{"compound": "MgCu2SiS4", "space_group": "Pmn2_1, no. 31", "system": "+0.75% isotropic strain within the (100) plane", "lab value": "unstrained MgCu2SiS4 (Pmn21): volume 18.83 Å³/atom (293 K, diffraction)", "method": "hybrid DFT (HSE06)", "V/N [Å³ per atom]": 19.1}
{"compound": "1T-VTe2", "space_group": "P-3m1", "system": "no spin", "lab value": "VTe2 (C2/m): volume 24.47 Å³/atom (diffraction)", "method": "r2SCAN+D3(BJ)", "V/N [Å³ per atom]": 24.9}
{"compound": "Ba3Sc2Cr2As2O5", "space_group": "I4/mmm, no. 139", "method": "DFT (PBEsol)", "V/N [Å³ per atom]": 17.2}
{"compound": "OsAs6O12", "space_group": "R-3, no. 148", "method": "rev-vdW-DF2", "V/N [Å³ per atom]": 14.0}
{"compound": "Ag5Si2", "space_group": "P-1, no. 2", "method": "DFT (PBEsol)", "V/N [Å³ per atom]": 16.1}
{"compound": "CH6F6N3As", "space_group": "R-3m, no. 166", "system": "at 3 GPa", "method": "HSE06+D3(BJ)", "V/N [Å³ per atom]": 8.6}
{"compound": "TiRhCu2", "space_group": "I4/mmm", "system": "+3% uniaxial strain along [100]", "method": "DFT (PBEsol)", "V/N [Å³ per atom]": 12.8}
{"compound": "AsFCl2", "space_group": "Cm, no. 8", "system": "at 2 GPa", "method": "rev-vdW-DF2", "V/N [Å³ per atom]": 22.0}
{"compound": "CrMn2Ir", "space_group": "Fm-3m", "method": "PET-OMat-S (machine-learned potential)", "V/N [Å³ per atom]": 13.4}
{"compound": "Ti4GaC3", "space_group": "P6_3/mmc, no. 194", "system": "+2% isotropic strain within the (0001) plane", "method": "PET-OMAD-S (machine-learned potential)", "V/N [Å³ per atom]": 12.0}
{"compound": "CdZr3S", "space_group": "Cmcm, no. 63", "method": "hybrid DFT (HSE06)", "V/N [Å³ per atom]": 20.8}
{"compound": "Li5NBr2", "space_group": "Immm, no. 71", "method": "DFT (r2SCAN)", "V/N [Å³ per atom]": 17.0}
{"compound": "SrPd5", "space_group": "F-43m, no. 216", "lab value": "SrPd5 (P6/mmm): volume 18.66 Å³/atom (diffraction)", "method": "DFT (LDA)", "V/N [Å³ per atom]": 17.0}
{"compound": "C2Cl4N3P", "space_group": "Cmcm, no. 63", "system": "+1% isotropic strain within the (001) plane", "method": "r2SCAN+D3(BJ)", "V/N [Å³ per atom]": 19.7}
{"compound": "Au3Mg", "space_group": "I4/mmm, no. 139", "system": "uniaxially strained by +1% along [001]", "lab value": "unstrained Au3Mg (Cmcm): volume 16.92 Å³/atom (diffraction)", "method": "DFT (PBEsol)", "V/N [Å³ per atom]": 17.1}
{"compound": "Ti3Cu4SiGe", "space_group": "P-6, no. 174", "method": "PET-OMAD-S (machine-learned potential)", "V/N [Å³ per atom]": 13.5}